Computed values

## CrFeCoPb (F-43m), on the lattice of CrFeCoGe
HISS results
density of states within about 0.2 eV of the Fermi energy: 0.349 states/eV per atom
spin polarisation in the vicinity of the Fermi level: 41.32 %
largest local spin magnetic moment μ_spin: 3.497 Bohr magnetons

## ZrN (P-62m), on the lattice of ZrO
r²SCAN results
density of states within about 0.2 eV of the Fermi energy: 0.482 states/eV per atom
direction-averaged Drude plasma frequency: 3.114 eV
in-plane Drude plasma frequency: 2.310 eV
Drude ħω_p (c-axis component): 4.291 eV
directionally averaged resistivity–mean free path product: 17.69 10⁻¹⁶ Ω m²
basal-plane ρλ: 28.24 10⁻¹⁶ Ω m²
experiment: ZrN (Fm-3m): plasma energy = 8.07 eV (film, 295 K, Drude-Lorentz fit to published optical spectra), plasma energy = 7.66 eV (film, 295 K, Drude-Lorentz fit to published optical spectra)

## Ti2ZnGe (I4/mmm)
rev-vdW-DF2 results
density of states within about 0.2 eV of the Fermi energy: 0.716 states/eV per atom
⟨vF⟩: 3.402 10⁵ m/s

## Ag2ZnGeSeTe3 (Cm)
optB88-vdW results
density of states within about 0.2 eV of the Fermi energy: 0.208 states/eV per atom